Computed values

1. ordered Si0.25Ge0.75 (space group P-4m2), -2% equibiaxial strain in (001): DFT-HSE06 (remark: doubtful: it includes the strain energy of another functional's geometry) energy relative to the unstrained structure 14.15 meV per atom
2. LaTiSbO6 (space group P312): DFT-PBE V/N 14 Å³ per atom
3. BaMnSe2 (barium manganese selenide) (space group R-3m), 6 GPa: DFT-PBE (remark: doubtful) electronic DOS in a window of about ±0.2 eV centered on the Fermi energy 0.104 states/eV per atom, spin polarization ratio near the Fermi energy 27.08 %
4. Sc3InN4 (space group C2/m), at 1.5 GPa: DFT-PBE lowest optical-branch frequency at the BZ center (negative for an imaginary mode) 131.2 1/cm, average high-frequency dielectric constant 9.651, n_avg (long-wavelength limit, mean over directions) 3.107
5. ordered W0.5Mo0.5Se2 (space group Pmma): DFT (LDA) computed direct gap Eg,dir 1.022 eV; vs expt.: W0.5Mo0.5Se2 (alloy, P63/mmc): smallest direct gap 1.6 eV (80 K, reflectance)
6. Pt2Pd3Ge2Si3 (space group P3m1), 5 GPa: DFT-PBEsol electronic DOS in a window of about ±0.2 eV centered on the Fermi energy 0.393 states/eV per atom
7. Ba3SnS5 (space group I4/mcm): DFT-PBEsol V/N 28 Å³ per atom
8. Ge4SSe3 (space group Pm): vdW-DF-cx computed direct gap Eg,dir 0.914 eV
9. B2 FeCo (space group Pm-3m): DFT-r2SCAN electronic DOS in a window of about ±0.2 eV centered on the Fermi energy 0.386 states/eV per atom, spin polarization ratio near the Fermi energy -28.41 %, maximum local spin moment 3.046 μB; vs expt.: ordered moment 2.8 μB (for Fe, ordered alloy, approximate, neutron diffraction and magnetization)
10. Sn2GeSiO8 (space group Cmm2): AM05 formation enthalpy -1.7 eV atom⁻¹
11. Ti2NbN3 (titanium niobium nitride) (space group I4/mmm), +1.5% equibiaxial strain in (001): DFT-PBEsol V/N 10 Å³ per atom
12. KCuVN2 (space group P-4m2), -0.5% biaxial strain in the (001) plane: DFT (LDA) (remark: doubtful) spin polarization ratio near the Fermi energy -4.49 %, maximum local spin moment 0.164 μB
13. HfGeSi2O8 (space group P3m1), at 4.5 GPa: DFT-PBEsol computed band-gap energy 4.4 eV
14. Au-Sc-Zn compound AuScZn2 (space group Fm-3m): DFT-PBE elastic tensor component C44 68.56 GPa, Voigt-Reuss-Hill Poisson ratio ν_VRH 0.336
15. Ti-Ta-Al compound TiTaAl4 (space group Amm2): DFT-PBE formation enthalpy -0.3 eV atom⁻¹
16. Ga2Al4NAs5 (space group P3m1): GFN1-xTB (tight binding) V/N 21 Å³ per atom